Formula	Space group	System	experiment	Method	Result
ordered Ga0.5Sc0.25In0.25N	P4mm	-	-	r2SCAN meta-GGA	crystallographic density Dx 6.767 g/cm^3; mean distance to the closest neighbouring atom 2.069 angstrom; a-axis lattice constant 3.167 angstrom; c-axis lattice parameter 8.688 angstrom; average distance from the Ga site to its 6 nearest neighbors 2.178 angstrom
rock-salt SnTe	Fm-3m	-	volume = 31.11 Å³/atom (diffraction)	DFT (PBEsol)	average volume per atom 31.1 Å³/atom
HgMg2S3	P3m1	-	-	DFT-LDA	average volume per atom 22.8 Å³/atom
NaCl-type HfC	-	-	-	SevenNet-l3i5 (machine-learned potential)	average volume per atom 12.6 Å³/atom
akimotoite (MgSiO3)	R-3	-	MgSiO3 (enstatite, Pbca): band gap = 8.8 eV (300 K, normal-incidence specular reflectance)	mBJ	calculated minimum direct band gap 8.111 eV
Sc2Si	P63/mmc	with the lattice vectors of Sc2Al	-	r2SCAN meta-GGA	lowest optical phonon frequency at Γ (imaginary shown as negative) 126.9 cm-1
rock-salt ScAs	Fm-3m	-	-	DFT-LDA	bulk modulus K 100 GPa
AlCu	P63/mmc	-	AlCu (C2/m): band gap = 0 eV (metallic, no gap)	PBE+SOC	calculated VBM–CBM gap 0.00 eV